First-principles data

compound & symmetry & case & measured & method & remark & result \\
\hline
PtAu4 & No. 87 & neutral point defect v_Au, 30-atom supercell, Pt-rich conditions & - & HSE06 & doubtful: it includes the strain energy of another functional's geometry & E_f 0.88 eV \\
Sc3InAl2N6 & Cm & neutral In-on-Al antisite (5-fold site), 36-atom cell & - & HSE06 & - & computed largest gap near EF 2.602 eV; computed E_gap (HOMO-LUMO) 2.602 eV \\
ε-Fe & - & point defect Si_Fe, 1/36 substitution & - & PBEsol+DMFT & - & largest paramagnetic-state d-shell local moment at long times 0.438 μ_B; largest instantaneous d-shell magnetic moment 1.864 μ_B \\
Cs2MgCdP2 & P-4m2 & neutral P vacancy, 24-atom cell, from the pure elements & - & HSE06 & doubtful: it includes the strain energy of another functional's geometry & E_f 2.95 eV \\
Au6GeBi2 & P-3m1 & (10-10) surface, 10.1 Å film & - & MVS & - & electronic DOS in a window of about ±0.2 eV centered on the Fermi energy 0.332 states/eV per atom \\
AuCu4 & No. 87 & (110) slab, 16.5 Å thin film & - & r2SCAN+SOC & - & computed electronic band gap 0.00 eV \\
InSiTe3 & No. 162 & point defect Bi_Si, 8.33% Bi substitution & - & LDA & - & computed E_gap (HOMO-LUMO) 0.000 eV \\
Hf3ZrN & No. 221 & - & - & r2SCAN+SOC & - & electronic DOS in a window of about ±0.4 eV centered on the Fermi energy 0.801 states/eV per atom \\
SrRh2O6 & No. 162 & - & - & TPSS & - & net magnetization 0.28 μB/atom \\
Na2HgBr4 & No. 65 & - & - & rMS-RPBEl & doubtful & computed largest gap near EF 2.511 eV \\
Al5PSb4 & I-4 & - & - & r2SCAN & - & hole effective mass (harmonic mean over directions) 0.264 m₀ \\
KCu2TaSe4 & Pm & neutral Ar interstitial, 32-atom cell, from the pure elements & - & HSE06 & doubtful: it includes the strain energy of another functional's geometry & E_f 1.16 eV \\
Ga2AlAs3 & No. 9 & point defect Te_As (site 3 of 3), 1/24 substitution & - & MS-PBEl & doubtful: it includes the strain energy of another functional's geometry & substitutional energy 1.10 eV \\
CsSbF4 & No. 5 & - & - & r2SCAN & - & electron band mass 1.27 m₀ \\
ordered In0.25Al0.75P0.5Sb0.5 & No. 160 & (11-20) slab, 4.2 Å thin film & - & HSE06 & - & average nearest-neighbor distance 2.441 angstrom; film thickness (nucleus to nucleus) 2.972 angstrom; smallest interatomic separation 2.290 angstrom \\
Rh4PtAl5 & P4/mmm & neutral Rh vacancy (site 1 of 2), 40-atom cell & - & LAK & - & electronic DOS in a window of about ±0.4 eV centered on the Fermi energy 0.302 states/eV per atom \\
C15 PuPt2 & - & point defect W_Pu, 1/8 substitution & - & PBEsol & - & substitutional energy 4.22 eV \\
Au2Ag6Sb & No. 71 & - & - & PBEsol & - & enthalpy of formation 0.00 eV/atom \\
Ta2MoCo9 & No. 164 & neutral point defect v_Ta, 36-atom supercell & - & TM & doubtful: the average over energy may be far from the value at the Fermi level itself, and can even change the other way & electronic DOS in a window of about ±0.4 eV centered on the Fermi energy 1.087 states/eV per atom \\
Heusler TiCu2Al & - & - & a = 6.024 Å & r2SCAN & - & a-axis lattice constant 5.981 angstrom \\
γ-Nb4N3 & - & point defect Pb_Nb (5-fold site), 1/20 substitution & - & r2SCAN+SOC & - & electronic DOS in a window of about ±0.4 eV centered on the Fermi energy 0.386 states/eV per atom \\
G-phase MnAl12 & - & point defect Ta_Mn, 1/4 substitution & - & SevenNet-l3i5 (machine-learned potential) & - & substitutional energy -0.02 eV \\
CdInPSe & - & (11-20)-oriented slab, with a thickness of about 8 Å, orientation given in the ordered crystal's own axes & - & PBEsol & - & conduction band minimum below the vacuum level 4.17 eV \\
Fe7Co & No. 139 & (100) slab, 4.0 Å thin film & - & PBEsol+DMFT & - & largest paramagnetic-state d-shell local moment at long times 2.466 μ_B; largest instantaneous d-shell magnetic moment 2.717 μ_B \\